Q: What does HSE03 give for HgSSeZn (R3m)?
A: The calculated energy band gap is 0.5 eV.

Task: estimate the r2SCAN+rVV10 result for a (100)-oriented surface of FeMoSi2 (P21) (film 9.3 angstroms in thickness).
Answer: calculated energy band gap 0.0 eV

Q: What does PBE give for a (100)-oriented surface of Ge2HfPt (Pmn21) (film 3.9 angstroms in thickness)?
A: The calculated energy band gap is 0.0 eV.

Q: What does PBE give for a thin (0001)-oriented layer of CrSn2 (roughly 10 Å in thickness, outermost Cr sites occupied by Mo)?
A: The calculated energy band gap is 0.0 eV.

Q: What does HSE06 give for a sheet of MgSnBr6?
A: The calculated energy band gap is 3.1 eV.

Q: What does HSE06@PBE give for a thin (110)-oriented layer of InP (roughly 10 Å in thickness, outermost P sites occupied by N)?
A: The calculated energy band gap is 0.2 eV.

Q: What does PBEsol give for bcc Na?
A: The calculated energy band gap is 0.0 eV.
In experiments on it, the band gap is 0 eV (bcc, a metal, no gap).

Q: What does PBE0@PBE give for a (110)-oriented surface of Cd2O8Sn3 (C2/m) (film 10.9 angstroms in thickness)?
A: The calculated energy band gap is 3.3 eV.

Q: What does GW (G₀W₀@PBE) give for GeO8SnTi2 (P3)?
A: The calculated energy band gap is 6.0 eV.

Q: What does B3LYP give for a (110)-oriented surface of ordered Mg0.6Zn0.4O (I4/mmm) (film 8.5 angstroms in thickness)?
A: The calculated energy band gap is 4.1 eV.

Q: What does PBE give for CaF4Pb (P21/m)?
A: The calculated energy band gap is 4.9 eV.

Q: What does PBE0@PBE give for BaO3Se (P21/m)?
A: The calculated energy band gap is 6.0 eV.

Q: What does HSE06 give for the (110) surface of YSc2N3 (I4/mmm) (9.3 Å film)?
A: The calculated energy band gap is 1.0 eV.

Task: estimate the HSE06@PBE result for a (110)-oriented surface of β-O7Si2Y2 (C2/m) (film 5.4 angstroms in thickness).
Answer: calculated energy band gap 5.4 eV

Task: estimate the HSE06@PBE result for the (100) surface of HfGeO4 (Cmmm) (9.9 Å film).
Answer: calculated energy band gap 2.2 eV

Task: estimate the r²SCAN result for AlInO3 (R3m).
Answer: calculated energy band gap 2.9 eV

Task: estimate the PBE result for a (11-20)-oriented surface of C2CrNb (P-6m2) (film 5.8 angstroms in thickness) (remark: doubtful).
Answer: calculated energy band gap 0.0 eV

Task: estimate the HSE06 result for a thin (11-20)-oriented layer of MgSe (~8 Å thick).
Answer: calculated energy band gap 3.9 eV

Q: What does PBEsol give for a (11-20)-oriented surface of ordered In0.5Ga0.5As (P3m1) (film 6.2 angstroms in thickness)?
A: The calculated energy band gap is 0.8 eV.
When bulk In0.5Ga0.5As (alloy, F-43m) is measured, the band gap is 0.75 eV.

Q: What does HSEsol give for a 2D sheet of ordered W0.5Mo0.5Te2 (Cm) (number of layers: 2)?
A: The calculated energy band gap is 1.4 eV.

Task: estimate the PBEsol+D3 result for ordered CdS0.5Se0.5 (P3m1).
Answer: calculated energy band gap 0.6 eV

Q: What does HSE06@PBE give for a (110) film of Si2N2O (about 9 Å thick, with As for the outermost N)?
A: The calculated energy band gap is 1.5 eV.

Task: estimate the PBEsol result for a (110)-oriented surface of C3Ta2V (I4/mmm) (film 4.4 angstroms in thickness).
Answer: calculated energy band gap 0.0 eV

Task: estimate the PBE+D3(BJ) result for a 2D sheet of BrRe3Se2Te2 (P-1) (number of layers: 1).
Answer: calculated energy band gap 0.7 eV

Task: estimate the LDA result for a (11-20)-oriented surface of Ga3P2Sb (P3m1) (film 7.9 angstroms in thickness).
Answer: calculated energy band gap 0.8 eV
In the lab, Ga3P2Sb (alloy, F-43m) shows a band gap of 1.65 eV (film).

Q: What does HSE06 give for Y2TiNiO6 (P21/c)?
A: The calculated energy band gap is 4.2 eV.

Task: estimate the PBEsol result for AlAs4Ga2In (Pm).
Answer: calculated energy band gap 0.2 eV

Task: estimate the PBE+rVV10L result for a sheet of GeSb2Se2Te2 (R3m) (2 layers).
Answer: calculated energy band gap 0.0 eV

Q: What does HSE06 give for a thin (100)-oriented layer of HfO2 (~7 Å thick)?
A: The calculated energy band gap is 5.3 eV.

Task: estimate the PBEsol result for the (100) surface of tetragonal BaPbO3 (I4/mcm) (12.0 Å film).
Answer: calculated energy band gap 0.2 eV

Task: estimate the GW (G₀W₀@PBE) result for Ga2HfMoO8 (Cm).
Answer: calculated energy band gap 3.4 eV

Task: estimate the r²SCAN result for a (10-10)-oriented surface of Ga2InP3 (P63mc) (film 6.8 angstroms in thickness).
Answer: calculated energy band gap 1.5 eV